C2H10BGa (P212121): calculated and measured properties

Volume
- calculated, r2SCAN+rVV10: 8.86 Å³/atom
- expt.: 10.05 Å³/atom (220 K, diffraction)